Calculated properties

At the GGA-PBEsol level, Cd2SeTe (#160) (3 GPa) (remark: doubtful) shows a lattice constant c of 21.40 Å. According to GGA-PBEsol, As4Mg2SiSn (#82) (biaxially strained by -3% in the (110) plane) has a lattice constant c of 10.96 Å, a density of 4.176 g/cm³, a mean distance to the nearest neighbour of 2.430 Å, a shortest distance from Mg to its first shell of neighbours of 2.567 Å, a longest distance from Mg to its first shell of neighbours of 2.635 Å and a strain normal to the (110) plane of 2.936 %. At the GGA-PBE level, the bismuth iron aluminum oxide Bi2FeAlO6 (#146) (biaxially strained by +2.4% in the (11-20) plane) shows a lattice constant c of 14.21 Å, a density of 7.753 g/cm³, a mean distance to the nearest neighbour of 1.986 Å, a shortest distance from Fe to its first shell of neighbours of 1.944 Å, a longest distance from Fe to its first shell of neighbours of 2.437 Å and a strain normal to the (11-20) plane of -1.090 %. At the GGA-PBEsol level, LaBiAl2O6 (P42/mcm) (+1.5% uniaxial strain along [100]) shows a lattice constant c of 7.577 Å, a density of 7.640 g/cm³, a mean distance to the nearest neighbour of 2.016 Å, a shortest distance from Al to its first shell of neighbours of 1.894 Å, a longest distance from Al to its first shell of neighbours of 1.918 Å and a mean transverse strain of -0.339 %. According to DFT-LDA, Sn3PbSe2Te2 (I4/mmm) (remark: doubtful: the k-mesh, or the interpolation on it, may be too coarse) has a lattice constant c of 12.20 Å, a mean distance to the nearest neighbour of 3.035 Å and a shortest distance from Se to its first shell of neighbours of 3.048 Å. At the r²SCAN+rVV10 level, 2H-MoTe2 (P63/mmc) (-2% uniaxial strain along [11-20]) shows a lattice constant c of 14.26 Å, a density of 7.627 g/cm³, a mean distance to the nearest neighbour of 2.714 Å, a shortest distance from Mo to its first shell of neighbours of 2.714 Å, a longest distance from Mo to its first shell of neighbours of 2.729 Å and a mean transverse strain of 0.422 %. Measurements on unstrained MoTe2 (2H, P63/mmc) find a = 3.519, c = 13.964 Å (slightly Te-deficient, MoTe2-x with x 0.01-0.1). Measurements on unstrained MoTe2 (P63/mmc) find a density of 7.7 g/cm³. At the GGA-PBE level, the calcium cadmium fluoride CaCdF4 (#166) (biaxially strained by +0.75% in the (10-10) plane) shows a lattice constant c of 19.27 Å, a density of 4.517 g/cm³, a mean distance to the nearest neighbour of 2.368 Å, a shortest distance from F to its first shell of neighbours of 2.366 Å, a longest distance from F to its first shell of neighbours of 2.405 Å and a strain normal to the (10-10) plane of -0.810 %. According to GGA-PBE, Al4CN3Ti8 (#164) (biaxially strained by +0.75% in the (10-10) plane) has a lattice constant c of 27.50 Å, a density of 4.167 g/cm³, a mean distance to the nearest neighbour of 2.280 Å, a shortest distance from N to its first shell of neighbours of 2.083 Å, a longest distance from N to its first shell of neighbours of 2.100 Å and a strain normal to the (10-10) plane of -0.360 %. According to GGA-PBEsol, the copper cadmium tin oxide Cu2CdSnO4 (#164) (biaxially strained by +1% in the (10-10) plane) has a lattice constant c of 11.60 Å, a density of 6.009 g/cm³, a mean distance to the nearest neighbour of 1.905 Å, a shortest distance from Cd to its first shell of neighbours of 2.268 Å, a longest distance from Cd to its first shell of neighbours of 2.284 Å and a strain normal to the (10-10) plane of -1.207 %. At the GGA-PBEsol level, wurtzite AlSb (#186) (biaxially strained by -2.25% in the (10-10) plane) shows a lattice constant c of 6.998 Å, a density of 4.339 g/cm³, a mean distance to the nearest neighbour of 2.640 Å, a shortest distance from Sb to its first shell of neighbours of 2.640 Å, a longest distance from Sb to its first shell of neighbours of 2.659 Å and a strain normal to the (10-10) plane of 1.611 %. As measured, unstrained AlSb (sphalerite, F-43m) has a density of 4.218 g/cm³. According to GGA-PBE, BaMgNNa2O8P (#143) (under uniaxial strain of +1.2% in the [11-20] direction) has a lattice constant c of 7.274 Å, a density of 3.672 g/cm³, a mean distance to the nearest neighbour of 1.734 Å, a shortest distance from N to its first shell of neighbours of 1.321 Å, a longest distance from N to its first shell of neighbours of 1.439 Å and a mean transverse strain of -0.381 %. According to GGA-PBEsol, the cesium silver oxide Cs3AgO (#194) (biaxially strained by -3% in the (10-10) plane) has a lattice constant c of 6.861 Å, a density of 4.725 g/cm³, a mean distance to the nearest neighbour of 2.981 Å, a shortest distance from Cs to its first shell of neighbours of 2.758 Å, a longest distance from Cs to its first shell of neighbours of 2.778 Å and a strain normal to the (10-10) plane of 1.276 %. According to GGA-PBE, InSSeTl (#123) (biaxially strained by +1.2% in the (100) plane) has a lattice constant c of 5.919 Å, a density of 6.914 g/cm³, a mean distance to the nearest neighbour of 2.955 Å, a shortest distance from Se to its first shell of neighbours of 2.955 Å, a longest distance from Se to its first shell of neighbours of 2.959 Å and a strain normal to the (100) plane of -1.260 %. At the GGA-PBE level, Nb4N5 (I4/m) (-1.5% biaxial strain in the (100) plane) shows a lattice constant c of 4.226 Å, a density of 7.359 g/cm³, a mean distance to the nearest neighbour of 2.095 Å, a shortest distance from N to its first shell of neighbours of 2.065 Å, a longest distance from N to its first shell of neighbours of 2.228 Å and a strain normal to the (100) plane of 0.793 %. When unstrained Nb4N5 (I4/m) is measured, a = 6.873, c = 4.298 Å (diffraction). According to GGA-PBE, Li4NbO4 (I4/m) (+1.5% uniaxial strain along [100]) has a lattice constant c of 3.284 Å, a density of 3.121 g/cm³, a mean distance to the nearest neighbour of 1.948 Å, a shortest distance from O to its first shell of neighbours of 1.943 Å, a longest distance from O to its first shell of neighbours of 2.090 Å and a mean transverse strain of -0.489 %. At the GGA-PBEsol level, Fe2Ni2N (Cmmm) (remark: doubtful) shows a lattice constant c of 2.730 Å.